DFT results

We ran r2SCAN+rVV10 on monoclinic C5H12N2S [C2/c, monoclinic] and found that its volume is 8.5 Å³/atom. When it is measured, the volume is 8.94 Å³/atom (100 K, diffraction).

We ran r2SCAN meta-GGA on tetragonal FePt2Au intermetallic [P4/mmm, tetragonal] and found that its volume is 15.3 Å³/atom.

When NaCl-type neptunium monobismuthide is calculated with r2SCAN+rVV10, the volume is 33.5 Å³/atom.

We ran r2SCAN+rVV10 on triclinic RbAg2TaBr8 (rubidium silver tantalum bromide) [P-1, triclinic] and found that its volume is 31.9 Å³/atom.

When monoclinic Cl2CrH12IN4 [C2/m, monoclinic] is calculated with r2SCAN+U+rVV10, the volume is 11.6 Å³/atom.

We ran r2SCAN meta-GGA on Yb3AuIn3Ge2 [P-62m] and found that its volume is 22.8 Å³/atom. Experiment gives it a volume of 22.77 Å³/atom (293 K, diffraction).

When monoclinic CsO8P2V [C2/m, monoclinic] is calculated with r2SCAN meta-GGA, the volume is 15.4 Å³/atom.

When tetragonal Al2CuNi2PtTi2 [P-4m2, tetragonal] is calculated with r2SCAN meta-GGA, the volume is 13.4 Å³/atom.

We ran r2SCAN meta-GGA on Ti2TaNb2B6 [Cmmm] and found that its volume is 10.4 Å³/atom.

We ran r2SCAN meta-GGA on alpha-Mn-type Re24Ti5 and found that its volume is 15.2 Å³/atom. In the lab, it shows a volume of 15.28 Å³/atom (diffraction).

When Zr6PdZn5 [Immm] is calculated with r2SCAN meta-GGA, the volume is 18.5 Å³/atom.

We ran r2SCAN+rVV10 on LaY2Se3 [P-3m1] and found that its volume is 25.1 Å³/atom.

We ran r2SCAN+rVV10 on monoclinic C10H8Cl2HgN2S2 [C2/c, monoclinic] and found that its volume is 13.6 Å³/atom.

We ran r2SCAN meta-GGA on monoclinic AsNb9O25 [C2, monoclinic] and found that its volume is 13.6 Å³/atom.

We ran r2SCAN+rVV10 on orthorhombic CoTa2S5 (cobalt tantalum sulfide) [Cmcm, orthorhombic] and found that its volume is 19.6 Å³/atom.

When orthorhombic LaCuAs2 (lanthanum copper arsenide) [Fmm2, orthorhombic] is calculated with r2SCAN meta-GGA, the volume is 21.0 Å³/atom.

We ran r2SCAN meta-GGA on orthorhombic Sr2PdO4 (strontium palladium oxide) [Pbam, orthorhombic] and found that its volume is 14.2 Å³/atom.

When rhombohedral CsBiSe2 (cesium bismuth selenide) [R3m, rhombohedral] is calculated with r2SCAN+rVV10, the volume is 33.5 Å³/atom.

When V2Te3Se [Pm] is calculated with r2SCAN+rVV10, the volume is 24.4 Å³/atom.

When orthorhombic InBi3 intermetallic [C222, orthorhombic] is calculated with r2SCAN+rVV10, the volume is 31.2 Å³/atom.

When tetragonal Mn2CoZnN (manganese cobalt zinc nitride) [P4/mmm, tetragonal] is calculated with r2SCAN meta-GGA, the volume is 11.7 Å³/atom.

When ZrAgZnSn [Pmmm] is calculated with r2SCAN meta-GGA, the volume is 19.1 Å³/atom.

When trigonal K3LiPu2O9 (potassium lithium plutonium oxide) [P-3m1, trigonal] is calculated with r2SCAN+U, the volume is 14.5 Å³/atom.

When orthorhombic Hf3Mn2Co intermetallic [Pmmm, orthorhombic] is calculated with r2SCAN meta-GGA, the volume is 16.2 Å³/atom.